Superconducting temperature, by material and method

YB2C2 (P4/mbm)
- calculated, r2SCAN: 2.7 K
- calculated, r2SCAN, by McMillan's formula: 3.2 K
- calculated, anisotropic Eliashberg theory in PBEsol: 1.1 K
- measured: 1 K (by heat capacity, on a textured polycrystal)

Nb3S4 (P63/m)
- calculated, r2SCAN, by McMillan's formula: 8 K
- calculated, r2SCAN, by Allen and Dynes formula: 8.3 K
- calculated, r2SCAN: 7.4 K
- measured: 4 K (single crystal)
- measured: 3.83 K (hexagonal, single crystal, SQUID magnetisation)

LaPd2B2C (I4/mmm)
- calculated, anisotropic Eliashberg theory in PBEsol: 1.3 K
- calculated, isotropic Eliashberg theory in PBEsol: 0.9 K
- measured: 1.8 K (LuNi2B2C type)

rock-salt ThN
- calculated, Eliashberg theory (on r2SCAN's linear response, with PBEsol's spin-orbit correction), by isotropic Eliashberg theory: 8.3 K
- calculated, isotropic Eliashberg theory in PBEsol: 1.1 K
- calculated, anisotropic Eliashberg theory in PBEsol: 1.3 K
- measured: 3.3 K
- measured: 3.2 K
- measured: 3.16 K

A15 V3Sb (Pm-3n)
- calculated, PBEsol with spin–orbit coupling, by Allen and Dynes formula: 0.25 K
- calculated, r2SCAN: 1.3 K
- calculated, PBEsol with spin–orbit coupling, by McMillan's formula: 0.25 K
- measured: 0.8 K

CsCl-type YAg
- calculated, anisotropic Eliashberg theory in PBEsol: 0 K
- calculated, r2SCAN: 0 K
- calculated, isotropic Eliashberg theory in r2SCAN: 0 K
- measured: 0.33 K (B2 (CsCl type))

bcc Ta
- calculated, r2SCAN: 8.7 K
- calculated, PBEsol with spin–orbit coupling, by McMillan's formula: 7.9 K
- calculated, r2SCAN, by McMillan's formula: 8.8 K
- measured: 4.48 K (bcc)

LaRhSi3 (I4mm)
- calculated, anisotropic Eliashberg theory in PBEsol: 1 K
- calculated, isotropic Eliashberg theory in PBEsol: 0.9 K
- calculated, r2SCAN: 2.2 K
- measured: 2.7 K (tI10 (BaNiSn3 type))
- measured: 2.16 K (by heat capacity, on a polycrystal)

Ba2Bi3 (Immm)
- calculated, PBEsol with spin–orbit coupling: 1.3 K
- calculated, anisotropic Eliashberg theory in PBEsol: 3.6 K
- calculated, PBEsol with spin–orbit coupling, by Allen and Dynes formula: 1.5 K
- measured: 4.4 K

Mo2GaC MAX phase (P63/mmc)
- calculated, r2SCAN: 9.8 K
- calculated, isotropic Eliashberg theory in PBEsol: 6.4 K
- calculated, r2SCAN, by Allen and Dynes formula: 11 K
- measured: 3.9 K (MAX phase)
- measured: 4 K (MAX phase)
- measured: 4.1 K

ZrTe3 (P21/m)
- calculated, Eliashberg theory (on r2SCAN's linear response, with PBEsol's spin-orbit correction), by isotropic Eliashberg theory: 2.9 K
- calculated, PBEsol with spin–orbit coupling: 0 K
- measured: 2 K (monoclinic)
- measured: 5.2 K (polycrystal, filamentary superconductivity)

Sr3Rh8B6 (Fmmm)
- calculated, r2SCAN: 0 K
- measured: 3.4 K

ScPdSi (Pnma)
- calculated, r2SCAN, by Allen and Dynes formula: 3 K
- calculated, r2SCAN: 2.6 K
- calculated, r2SCAN, by McMillan's formula: 2.9 K
- measured: 1.7 K (by resistivity and heat capacity, on a polycrystal)

A15 Mo3Os (Pm-3n)
- calculated, r2SCAN: 17 K
- calculated, PBEsol with spin–orbit coupling: 16 K
- calculated, isotropic Eliashberg theory in PBEsol: 15.9 K
- measured: 12.7 K (A15, highest reported, composition may deviate from 3:1)
- measured: 13.1 K (A15)

CuTe2 (Pa-3)
- calculated, isotropic Eliashberg theory in PBEsol: 1 K
- calculated, PBEsol with spin–orbit coupling, by McMillan's formula: 0.75 K
- calculated, r2SCAN: 1.6 K
- measured: 1.3 K (roughly, by transport and specific heat, on a single crystal)

CuSe2 (Pa-3)
- calculated, r2SCAN, by Allen and Dynes formula: 2.3 K
- calculated, r2SCAN: 2 K
- calculated, isotropic Eliashberg theory in r2SCAN: 2 K
- measured: 2.4 K (pyrite, synthesized under high pressure)